Q: What does HSE give for zincblende BeO (+1.5% biaxial strain in the (001) plane)?
A: The calculated energy band gap is 8.40 eV.
In experiments on unstrained BeO (P63mc), the band gap is 10.6 eV.

Task: estimate the HSE result for Ta2RhAu [#123].
Answer: calculated energy band gap 0.00 eV

Task: estimate the GW (G₀W₀@r2SCAN) result for SrTiF5 [#15] (at 6 GPa).
Answer: calculated energy band gap 3.80 eV

Q: What does HSEsol give for Ga2AlP2N [#8]?
A: The calculated energy band gap is 1.20 eV.

Task: estimate the TM result for LuTiNO2 [#24] (on the lattice of LaTiNO2).
Answer: calculated energy band gap 1.47 eV

Task: estimate the revPBE0 result for LiIrSe2 [#166] (+1.5% biaxial strain in the (11-20) plane).
Answer: calculated energy band gap 2.44 eV

Q: What does HSE06+D3(BJ) give for Zr3S2Se4 [#156]?
A: The calculated energy band gap is 1.02 eV.

Task: estimate the DD-RSH-CAM+SOC result for Ca4N2ClI [#166] (+2.4% biaxial strain in the (11-20) plane).
Answer: calculated energy band gap 3.49 eV

Task: estimate the GGA-PBEsol result for MgHg2O3 [#164] (on the lattice of MgCd2O3).
Answer: calculated energy band gap 0.00 eV

Q: What does PBEsol+DMFT give for HfTiNbGa [#35]?
A: The calculated energy band gap is 0.00 eV.

Task: estimate the DFT-LDA result for AlBN2 [#8] (+1% biaxial strain in the (100) plane).
Answer: calculated energy band gap 2.73 eV

Task: estimate the DFT-LDA result for AlH3 [#71].
Answer: calculated energy band gap 1.72 eV
Experimentally, AlH3 (R-3c) has an optical gap of 3.72 eV (powder, UV-vis diffuse reflectance absorption edge).